1. CaCo2Ge2 in I4/mmm: LDA volume 15.2 Å³/atom
2. Ba2SrHg3 in P-3m1: PET-OMAD-S (machine-learned potential) volume 32.9 Å³/atom
3. Ti2HfC2N in I4mm: PBEsol volume 10.6 Å³/atom
4. Ta2Be in I4/mcm: PBEsol volume 14.5 Å³/atom
5. CdPbS2 in P-4m2: rev-vdW-DF2 volume 31.1 Å³/atom
6. SrGaSiH in P3m1, biaxially strained by +1.2% in the (0001) plane: PBEsol volume 18.3 Å³/atom [expt.: unstrained SrGaSiH (P3m1): volume 19.00 Å³/atom (diffraction)]
7. MgCaO2 in R-3m: PBEsol volume 11.4 Å³/atom
8. WSiC2 in P-4m2: SevenNet-0 (machine-learned potential) volume 11.5 Å³/atom
9. InAlO3 in R3m: rev-vdW-DF2 volume 11.1 Å³/atom
10. Ni3InN in Pm-3m: PET-OMat-S (machine-learned potential) volume 11.6 Å³/atom
11. Rb in Im-3m: PBE volume 91.3 Å³/atom [expt.: volume 88.56 Å³/atom (90 K, diffraction)]
12. Zn2SSe in P3m1, -0.8% biaxial strain in the (0001) plane: SevenNet-0 (machine-learned potential) volume 21.7 Å³/atom